## K<sub>2</sub>Li<sub>2</sub>TiTe<sub>4</sub> (C222)
HLE17 results
calculated bandgap energy: 1.26 eV

## Ag<sub>2</sub>CdSiSe<sub>4</sub> (I-42m)
SevenNet-l3i5+D3(BJ) (machine-learned potential) results
cell volume per atom: 25.4 Å3/atom

## B4N2PAs (R3m), +2.4% uniaxial strain along [11-20]
HSE06 results
calculated lowest direct band-gap energy E<sub>dir</sub>: 1.313 eV
energy relative to the unstrained structure: 5.276 meV per atom
stress along the uniaxial loading direction (positive for tension): 7.627 GPa

## HgZn<sub>2</sub>S<sub>3</sub> (P6<sub>3</sub>mc)
HSE06 results
CBM effective mass: 0.16 m_0

## Na<sub>4</sub>AuHCl<sub>2</sub> (P2/m)
PBEsol results
CBM effective mass: 0.28 m_0

## HgTe (F-43m), uniaxially strained by +3% along [111], zero transverse strain
LDA results
calculated bandgap energy: 0.00 eV
measured: unstrained HgTe (zincblende, F-43m): band gap = 0.0 eV (298 K, zero-gap, direct)

## LaYS<sub>2</sub> (R3m)
PBEsol results
elastic tensor component C<sub>13</sub>: 68.81 GPa
elastic tensor component C<sub>33</sub>: 157.7 GPa
elastic tensor component C<sub>44</sub>: 66.35 GPa
polarization-averaged intraband plasma energy: 2.634 eV
ab-plane unscreened plasma frequency: 2.898 eV
bare c-axis plasma frequency ω<sub>p</sub>,c: 2.006 eV

## TiMoRuPt (Ama2)
HSE06 results
calculated bandgap energy: 0.00 eV

## K<sub>3</sub>Na<sub>6</sub>As<sub>2</sub>P (Immm), (010)-plane biaxial strain: -1.5%
HSE06 results
unit-cell parameter a: 5.095 Å
unit-cell parameter b: 7.396 Å
cell length c: 15.27 Å
volumetric mass density: 2.517 g/cc
mean NN distance: 3.122 Å
shortest center-to-vertex distance in the K coordination polyhedron: 3.129 Å

## CoNiGe<sub>4</sub> (R-3m)
PBEsol results
average DOS within approximately ±0.2 eV of the Fermi level: 0.337 states/eV per atom
Voigt–Reuss–Hill shear modulus: 46.54 GPa
Young's modulus (Voigt–Reuss–Hill average): 124.9 GPa
elastic tensor component C<sub>11</sub>: 195.3 GPa
elastic tensor component C<sub>12</sub>: 100.4 GPa
elastic tensor component C<sub>13</sub>: 97.67 GPa

## B2 CoHf
optPBE-vdW results
remark: not the ground state
average DOS within approximately ±0.2 eV of the Fermi level: 1.122 states/eV per atom
average band velocity magnitude at E<sub>F</sub>: 3.621 10⁵ m/s
spin polarization P close to the Fermi level: -14.60 %
maximum local spin moment: 0.533 μ_B

## PbZn<sub>4</sub>SSe<sub>4</sub> (I-4m2)
MS1 results
calculated lowest direct band-gap energy E<sub>dir</sub>: 1.615 eV

## FeNi<sub>2</sub>Ag (R-3m)
r2SCAN results
formation energy per atom: 0.15 eV atom⁻¹

## Li<sub>2</sub>CdGeSe<sub>2</sub>S<sub>2</sub> (P1)
r2SCAN results
cell volume per atom: 23.2 Å3/atom

## ZnCd<sub>5</sub>S<sub>4</sub>Te<sub>2</sub> (P1)
HSE06 results
formation energy per atom: -0.71 eV atom⁻¹

## cubic ZnS
vdW-DF3-opt1 results
cell volume per atom: 19.3 Å3/atom
measured: volume = 19.78 Å³/atom (diffraction)

## TiOsCoGa (F-43m)
r2SCAN results
cell volume per atom: 13.2 Å3/atom

## La<sub>2</sub>Zr<sub>2</sub>O<sub>7</sub> (C2/m)
r²SCANh results
calculated bandgap energy: 5.39 eV

## Mg<sub>4</sub>TeS<sub>2</sub>Se (Pmm2)
optB88-vdW results
Voigt–Reuss–Hill shear modulus: 17.17 GPa
Young's modulus (Voigt–Reuss–Hill average): 46.00 GPa
highest zone-center phonon frequency of the computed cell: 336.3 cm^-1
ν (Hill average): 0.340
v<sub>L</sub> (polycrystal): 4.980 km/s
polycrystalline transverse sound velocity: 2.452 km/s

## SiSe2 (P-3m1)
HSE06+D3(BJ) results
cell volume per atom: 20.1 Å3/atom
measured: SiSe2 (Ibam): volume = 28.28 Å³/atom (diffraction)

## ZrPd<sub>6</sub>In (P4/mmm)
r2SCAN results
average DOS within approximately ±0.2 eV of the Fermi level: 0.257 states/eV per atom

## YTiNb<sub>2</sub>Ge<sub>2</sub> (P4mm)
BEEF-vdW results
average DOS within approximately ±0.2 eV of the Fermi level: 0.854 states/eV per atom

## Cd<sub>2</sub>Zn<sub>4</sub>S<sub>3</sub>Se<sub>3</sub> (P3m1), biaxially strained by +1% in the (10-10) plane, cell otherwise fixed
HSE06 results
calculated lowest direct band-gap energy E<sub>dir</sub>: 1.638 eV
energy relative to the unstrained structure: 2.081 meV per atom
mean in-plane stress σ<sub>∥</sub> (positive = tensile): 1.397 GPa

## CaAu2Si (R-3m)
optB86b-vdW results
average DOS within approximately ±0.2 eV of the Fermi level: 0.402 states/eV per atom
average band velocity magnitude at E<sub>F</sub>: 7.944 10⁵ m/s